Simulation summary

| Formula | Symmetry | Case | Functional | Remark | Result | lab value |
|---|---|---|---|---|---|---|
| SiMe3(OMe) adsorbed on bare Ge(100), with buckled dimers (p(2×2)) | - | molecular adsorption, coverage 0.78 nm⁻² | RPA+rSE@PBEsol//r2SCAN+rVV10 | not checked against measurements | binding energy to the surface (negative if bound) -0.98 eV | - |
| gas-phase reaction Co(EtCp)2 + NH3 → Co(EtCp)(NH2) + EtCpH | - | - | r2SCAN-D4//PBE0-D3(BJ) | not checked against measurements; the saddle lies below the separated products; a ground state's spin is unsure; the products need a change of spin; the barrier from the reactants' complex may be much higher | ΔH^‡ at 298 K for one step, referenced to isolated reactants 111.8 kJ/mol | - |
| amorphous HfO2 with 6.7 OH per nm² | - | reaction O-[C6H11]* + Ru(EtCp)2 → O-Ru(EtCp)* + [C6H11]EtCp (Ru(EtCp)2 = bis(ethylcyclopentadienyl)ruthenium) at a full inhibitor layer of 3-hexyne (bound by hexyne + H* → C6H11*; 2.5 per nm²), less one molecule per cell,, 1.19 nm² cell, gas at 10 Pa | transition-state theory on ωB97M-V//r2SCAN+rVV10 | not checked against measurements; crowded by its periodic images; one patch of a glass that a learned potential made; with estimated vibrations | log₁₀ of the net reaction rate per surface site (s⁻¹) at 150 °C, side reactions ignored -35.1; log₁₀ of the net reaction rate per surface site (s⁻¹) at 250 °C, side reactions ignored -28.7; log₁₀ of the net reaction rate per surface site (s⁻¹) at 350 °C, side reactions ignored -24.4 | - |
| Al3 Ti1 | No. 139 | vacancy-mediated migration of platinum, on the Al sublattice, in a pair with one Al vacancy | PBEsol on r2SCAN geometries | not checked against measurements; an upper bound; activation energies built on it missed their lab check | barrier to migration parallel to the (001) plane 1.53 eV; upper bound on the migration barrier for three-dimensional diffusion 1.99 eV; highest saddle-point energy for solute jumps, relative to the most stable solute–vacancy pair 1.59 eV | - |
| wurtzite AlN with Ca on 16.7% of the cation sites and Zr on 16.7% of the cation sites | - | (0001) film at -3% biaxial strain, one quasi-random Al32Ca8Zr8N48 cell | r2SCAN+rVV10 | not checked against measurements | a-axis length 3.206 angstrom; unit-cell parameter c 5.302 angstrom | - |
| Ga1 In1 O4 Zn1 | No. 160 | phosphorus substitutional on oxygen, direction-averaged, ordered crystal model, O site in a 3 Ga/1 Zn coordination shell, defect charge q = -1, phonon-electron scattering omitted | HSE06 (partly with r2SCAN force constants) + T-matrix and Boltzmann transport | the same calculation in r2SCAN missed its lab check on dopants that give free carriers; the defect's scattering is probably a little low; the real, disordered material conducts heat much less well | lattice thermal conductivity at 300 K for a defect concentration of 1 × 10¹⁷ cm⁻³ 25.4 W/m-K; lattice thermal conductivity at 300 K for a defect concentration of 1 × 10¹⁸ cm⁻³ 25.1 W/m-K; lattice thermal conductivity at 300 K for a defect concentration of 1 × 10¹⁹ cm⁻³ 23.2 W/m-K; 300 K lattice thermal conductivity at a defect density of 1E20 cm-3 16.7 W/m-K; lattice thermal conductivity at 300 K for a defect concentration of 1 × 10²¹ cm⁻³ 8.36 W/m-K | - |
| gaseous GeCl3(NEt2) | - | name: trichloro(diethylamino)germane | binary-encounter-Bethe (BEB) theory on Hartree-Fock orbitals with an ωB97M-V threshold | not checked against measurements | total electron-impact ionization cross section Q_ion(70 eV) 23.8 Å²; total electron-impact ionization cross section Q_ion(100 eV) 23.1 Å²; total electron-impact ionization cross section Q_ion(200 eV) 18.2 Å²; total electron-impact ionization cross section Q_ion(500 eV) 10.6 Å²; total electron-impact ionization cross section Q_ion(1000 eV) 6.39 Å² | - |
| Ru(tmm)(CO)3 adsorbed on Ru(0001) precovered with 7.5 NH per nm² | - | 1.59 nm² cell, tmm: trimethylenemethane | optB88-vdW//rev-vdW-DF2 | the same calculation in rev-vdW-DF2 missed its lab check on clean surfaces | ΔE_ads (negative for stable adsorption) -2.39 eV | - |
| polar o-phase (Pca21) ZrO2 (111) film with 5 layers of metal ions and vacuum on both sides | - | polar axis: c, adsorbate: O as peroxide, atoms added per face per cell: 4, cell area: 46 Å² | r2SCAN+rVV10 | not checked against measurements; rough | triplet–singlet energy difference (positive when the singlet is lower) 3.2 eV | - |
| 3R-MoS2 | R3m | Ga on Mo's site | r2SCAN+rVV10 with HSE06 band edges | a charge may not be stable; this method missed its lab check | lowest stable defect charge state -3 e | - |
| N on O's site in a stack of monoclinic HfO2(010) between W(110) electrodes | - | 1.5 Å from the electrode's outer plane at interface 1, at a site bonded to 1 Hf + 2 W, 9.4×10¹³ per cm² | r²SCAN | one site in one model; the defect moves or rebonds away from this site | Bader electrons gained by the electrode from the defect -0.36; minimum bond length at the N atom (N–W bond) 2.1 angstrom; nitrogen Bader charge -1.69 e | - |
| Au substituting for Si at the Σ5 (001) twist grain boundary in diamond-cubic Si | - | substituting on the most compressed Si site, charge 0, one solute atom per 1.48 nm² | r²SCAN | not checked against measurements | solute segregation energy, referenced to a substitutional site in bulk Si (negative values favour segregation) -0.72 eV | - |
| the aqueous cleavage of the Si-H bond of SiH(SiH3)2-H (a cluster model of silicon) by HF2⁻ with NH4⁺ | - | 3 further explicit waters, etchant at 1 mol/L, its parts already together, associative path | PBE0-D3(BJ)/SMD//B3LYP-D4 | this method missed its lab check; the change with temperature is unreliable | log10 k (Eyring, per bond, k in s⁻¹, 80 °C, 1 M preassociated etchant) -0.8 | - |
| Ge2 Ir2 La1 | No. 129 | after r2SCAN structural relaxation | HSE06 | - | Fermi velocity averaged over the Fermi surface 5.66 ×10⁵ m/s | - |
| Rh1 Si1 | No. 62 | - | r²SCAN | - | unit cell dimension a 5.5445 angstrom; unit-cell edge length b 3.0898 angstrom; c-axis length 6.3786 angstrom | a = 5.552, b = 3.064, c = 6.374 Å (single crystal, single-crystal X-ray diffraction, on the paper's own axes) |
| gas-phase dissociative ionization e⁻ + InCl3(py) → InCl3 + pyridine⁺ + 2 e⁻ | - | py: pyridine | B2GP-PLYP-D3(BJ)//ωB97X-D3(BJ) | not checked against measurements | thermochemical onset at 0 K 10.64 eV | - |